DFT results

monoclinic CoP2 in No. 14, on the r2SCAN structure by an optimally tuned hybrid → calculated E_g (direct) 0.70 eV; vs experiment: band gap = 0.34 eV (powder, temperature dependence of resistivity)